First-principles data

Crystal; Space group; System; Functional; Remark; Volume [Å³/atom]; observed
Li7Au2; P-31m; -; r²SCAN; -; 17; -
NiAuIn; Imma; -0.8% uniaxial strain along [010]; WC; -; 18; -
tetragonal Bi2O2Se (bismuth oxyselenide); I4/mmm; +0.75% uniaxial strain along [100]; PET-MAD-S 1.6 (machine-learned potential); -; 19; unstrained Bi2O2Se (I4/mmm): volume 18.49 Å³/atom (diffraction)
cubic MoMnFeZn; F-43m; -1.5% biaxial strain in the (001) plane; PBEsol; -; 12; -
chalcopyrite CuGaS2; I-42d; -; HSE06; -; 19; volume 18.75 Å³/atom (diffraction)
YCl3; Pmmn; -; HSE06+D3; -; 29; YCl3 (C2/m): volume 31.05 Å³/atom (diffraction)
A15 Mo3Pt; Pm-3n; at 10 GPa; EAM (force field); -; 15; Mo3Pt (Pm-3n) at ambient pressure: volume 15.50 Å³/atom (diffraction)
BaSrZr2O6; Amm2; -1% biaxial strain in the (100) plane; rigid-ion Morse (force field); doubtful; 14; -
orthorhombic Ru4Ni5Pt; Amm2; -; PBEsol; -; 12; -
trigonal In4NAs3; P3m1; +2% uniaxial strain along [0001]; PBEsol; -; 25; -
orthorhombic Sc4P3S; Cmmm; -; BEEF-vdW; -; 19; -
tetragonal MgLa2CoC; P4/mmm; at 8 GPa; HSE06; -; 20; -
orthorhombic TaWN2; Imm2; -; r²SCAN; -; 10; -
trigonal CoNi2Al3; P-3m1; -; r²SCAN; -; 12; -
LiZn2ScO4; I-42m; -; rigid-ion Morse (force field); -; 12; -
orthorhombic In2AlAsSb2; F222; -; PBEsol; -; 24; -
SiC; P3m1; -; r2SCAN+rVV10; -; 11; SiC (R3m): volume 10.35 Å³/atom (diffraction)
tetragonal NpGa3; P4/mmm; +1.5% uniaxial strain along [110]; PET-OMat-S (machine-learned potential); not the ground state; 20; -
monoclinic Ti6C3N2; C2/m; -3% biaxial strain in the (010) plane; GFN1-xTB (tight binding); -; 10; -
rhombohedral In2Ga4AlSb7; R3m; +3% biaxial strain in the (11-20) plane; PBEsol; -; 32; -
orthorhombic Na2Ge4O9; Pca21; -; r²SCAN; -; 12; Na2Ge4O9 (P-3c1): volume 11.96 Å³/atom (295 K, diffraction)
monoclinic Pb2SnZnSe4; Pm; -; PBEsol; -; 30; -
trigonal Ba3NbFe2S9; P-3m1; at 1 GPa; r²SCAN; -; 22; -
Bi2GaSbTe6; P1; -; rVV10; -; 35; -